## Ta3In (P4/mmm)
PET-OMAD-S (machine-learned potential) results
volume: 18.4 Å³ per atom

## Ti<sub>2</sub>Cr<sub>2</sub>CN<sub>3</sub> (R-3m, #166)
r2SCAN+rVV10 results
density of states within about 0.4 eV of the Fermi level: 0.490 states/eV per atom
spin polarisation near the Fermi level: 39.27 %
largest spin moment on one atom: 2.344 μB

## ZnTa2O6 (P42/mnm), Mo substituting for Zn, 1 in 4
HSE06 results
substitution energy: 1.35 eV

## barium mercury tin sulfide BaHgSnS<sub>4</sub> (Ama2, #40), neutral vacancy on the Hg sublattice (V<sub>Hg</sub>), 28-atom cell, from the pure elements
WC results
remark: doubtful: it includes the strain energy of another functional's geometry
defect formation energy: 3.25 eV

## Hf-Zr-Co compound Hf<sub>4</sub>ZrCo<sub>5</sub> (P4/mmm, #123)
r2SCAN results
lattice constant a: 3.176 Å
lattice constant c: 15.91 Å
density: 11.38 g/cm³
mean distance to the nearest neighbour: 2.745 Å
shortest distance between two atoms: 2.735 Å

## Ti-Pt compound Ti<sub>5</sub>Pt<sub>3</sub> (Cmmm, #65)
EAM (force field) results
volume: 16.5 Å³ per atom

## SnSiO4 (Cmmm), Bi substituting for Si, 1 in 4
PBEsol+D3 results
remark: doubtful: it includes the strain energy of another functional's geometry
substitution energy: 6.30 eV

## Mg-Cu-Zn compound Mg<sub>4</sub>Cu<sub>5</sub>Zn (P4/mmm, #123), (110) slab, 4.4 Å film
SevenNet-0 (machine-learned potential) results
surface energy: 0.81 J/m²

## Mg<sub>8</sub>SeTe<sub>7</sub> (Pmm2, #25)
HSE06 results
bulk modulus: 38 GPa

## HgZnSeTe (P-4m2, #115), Cd on the Zn site (Cd<sub>Zn</sub>) (next to 4 Te), 1 in 8
PBEsol results
substitution energy: 0.13 eV

## barium strontium magnesium silicide Ba<sub>4</sub>Sr<sub>3</sub>MgSi<sub>4</sub> (Pm, #6)
PBEsol results
shear modulus (Hill average): 17.02 GPa
Young's modulus (Hill average): 43.16 GPa
highest zone-centre vibration of the computed cell: 234.5 cm⁻¹
energy of mixing from BaSrSi and BaMgSi in the Pnma structure: 16.27 meV/atom
Poisson's ratio (Hill average): 0.268
longitudinal speed of sound in a polycrystal: 3.650 km/s

## RuCoGaGe (F-43m), (110) surface, 8.3 Å film
AM05 results
theoretical band gap: 0.00 eV

## Ti-V-Ir compound TiV<sub>2</sub>Ir (Ama2, #40), (110) slab, 9.8 Å film
r2SCAN results
theoretical band gap: 0.00 eV

## HfZrCS (R3m, #160), neutral interstitial S (S<sub>i</sub>), 28-atom cell
HSE06 results
density of states within about 0.4 eV of the Fermi level: 0.164 states/eV per atom

## tin zinc antimonide SnZn<sub>2</sub>Sb<sub>2</sub> (I4cm, #108), (100) slab, 4.2 Å film
BLYP results
remark: doubtful
density of states within about 0.2 eV of the Fermi level: 0.389 states/eV per atom

## La-Cu-Al compound LaCu<sub>4</sub>Al<sub>8</sub> (Immm, #71), neutral vacancy on the Cu sublattice (V<sub>Cu</sub>), 26-atom cell
r2SCAN results
mean outward shift of the defect site's first shell of neighbours: -0.025 Å
largest shift of a host atom: 0.068 Å

## Rh-Pt-Al compound RhPt<sub>2</sub>Al<sub>3</sub> (P4/mmm, #123), (110) slab, 4.1 Å film
HSE06 results
theoretical band gap: 0.00 eV

## CsNaHgTe2 (I-4m2), (100) surface, 11.9 Å film
r2SCAN results
theoretical smallest direct gap: 0.794 eV

## Pt-Sn compound Pt<sub>2</sub>Sn<sub>5</sub>, (10-11)-cut slab, about 8 Å thick, with Pb for the outermost Sn
SG4 results
theoretical band gap: 0.00 eV

## germanium(II) sulfide (R3m, #160)
HSE06 results
theoretical widest gap near the Fermi level: 0.345 eV
theoretical gap between filled and empty levels: 0.345 eV
expt.: GeS (Pnma): band gap = 1.6 eV

## filled skutterudite LaRu4As12 (Im-3), Pb substituting for As, 1 in 24
PBEsol results
density of states within about 0.4 eV of the Fermi level: 0.385 states/eV per atom

## Tl3AsSe2S (Cm)
PBEsol results
mean electron mass: 0.29 electron masses

## In<sub>3</sub>AsSb<sub>2</sub> (P3m1, #156)
HSE06 results
theoretical gap between filled and empty levels: 0.076 eV

## tetragonal silver indium diselenide, Mo on the In site (Mo<sub>In</sub>), 1 in 8
BLYP results
remark: doubtful: it includes the strain energy of another functional's geometry
substitution energy: 1.87 eV

## cesium indium bromide CsInBr<sub>3</sub> (Fm-3m, #225), (110) slab, 16.1 Å film
PET-OMat-S (machine-learned potential) results
surface energy: 0.08 J/m²

## BaGaSnSb3 (P21/m), (010) surface, 4.5 Å film
TASK results
ionization potential: 3.66 eV

## MgAg8In2 (C2/m), (100) surface, 13.9 Å film
r2SCAN results
remark: doubtful
density of states within about 0.2 eV of the Fermi level: 0.299 states/eV per atom

## AgCuCdGeSe<sub>4</sub> (C2, #5)
PBEsol results
lattice constant a: 8.274 Å
lattice constant b: 11.29 Å
lattice constant c: 5.852 Å
density: 5.777 g/cm³
mean distance to the nearest neighbour: 2.443 Å
mean distance from Ge to its 4 nearest neighbours: 2.411 Å

## strontium lanthanum copper arsenide SrLaCu<sub>2</sub>As<sub>2</sub> (P-3m1, #164), Ta on the Sr site (Ta<sub>Sr</sub>), 1 in 4
r2SCAN+SOC results
density of states within about 0.4 eV of the Fermi level: 0.463 states/eV per atom

## Hf4ZrS10 (P-3m1)
DD-r2SCANH results
theoretical widest gap near the Fermi level: 1.948 eV
theoretical gap between filled and empty levels: 1.948 eV

## In<sub>2</sub>AsSb(110) (I-42d, #122), 13.4 Å film
r2SCAN results
theoretical smallest direct gap: 0.824 eV
expt.: InAs0.50Sb0.50 (alloy, zinc blende, F-43m): band gap = 0.11 eV (film, 5 K, magneto-infrared transmission)

## BeZnTe2, (010) film, about 8 Å thick ({11-20} on the underlying hexagonal axes)
PBEsol results
lattice constant a: 6.775 Å
lattice constant b: 7.098 Å
mean distance to the nearest neighbour: 2.431 Å
height between the outermost atoms: 6.704 Å